DFT results

Within AM05, 2H delafossite copper gallium oxide (+0.8% biaxial strain parallel to (0001)) is found to have an average volume per atom of 11 Å³/atom. In experiments on unstrained CuGaO2 (R-3m), the volume is 11.32 Å³/atom (diffraction).
Within GGA-PBE, LiMn₂N₂F₂ (Cm) (+0.5% biaxial strain parallel to (001)) (remark: not the ground state) is found to have an average volume per atom of 12 Å³/atom.
Within MACE-MPA-0 (machine-learned potential), Sr₃Hf₂TaO₉ (P4/mmm) is found to have an average volume per atom of 14 Å³/atom.
Within WC, CuO (P42/mmc) is found to have an average volume per atom of 11 Å³/atom. Experiment gives CuO (C2/c) a volume of 10.13 Å³/atom (diffraction).
Within GGA-PBE, W₃GeSi₅ (Imm2) (+1.6% biaxial strain parallel to (001)) is found to have an average volume per atom of 14 Å³/atom.
Mg2HgSeTe2 (I-4m2) (+1.2% biaxial strain in the (001) plane) was studied in PET-MAD-S 1.6 (machine-learned potential), where its average volume per atom equals 32 Å³/atom.
Within MEAM (force field), PtNi2 (I4/mmm) (+0.8% uniaxial strain along [110]) (remark: doubtful: it relaxed to a cell whose proportions differ from the given one's by over 8%) is found to have an average volume per atom of 12 Å³/atom.
Within GGA-PBE, MgSnO₃ (magnesium metastannate) (C2/m) is found to have an average volume per atom of 13 Å³/atom.
Within MACE-MPA-0 (machine-learned potential), zinc-blende indium(III) phosphide (F-43m) is found to have an average volume per atom of 27 Å³/atom. In experiments on it, the volume is 25.27 Å³/atom (diffraction).
Within PBE+D3(BJ), SnZnO₂ (P2₁/m) is found to have an average volume per atom of 15 Å³/atom.
Within SevenNet-0 (machine-learned potential), TiReGe (P-62m) ([11-20] axis strained uniaxially by +2%) is found to have an average volume per atom of 15 Å³/atom.
Mg₃Zn₃S₅Se (P3m1) was studied in PET-MAD-S 1.6 (machine-learned potential), where its average volume per atom equals 22 Å³/atom.
SrTiO₃ (STO) (Amm2) was studied in GGA-PBE, where its average volume per atom equals 12 Å³/atom. Experiment gives SrTiO3 (Pm-3m) a volume of 11.85 Å³/atom (diffraction).
Within GGA-PBE, Mg₃CdF₈ (Pm-3m) is found to have an average volume per atom of 11 Å³/atom.
Within PET-OMat-S+D3(BJ) (machine-learned potential), In₂Ga₃P₅ (R3m) is found to have an average volume per atom of 22 Å³/atom.
Within r²SCAN, AuAg₂PdIn (R3m) is found to have an average volume per atom of 18 Å³/atom.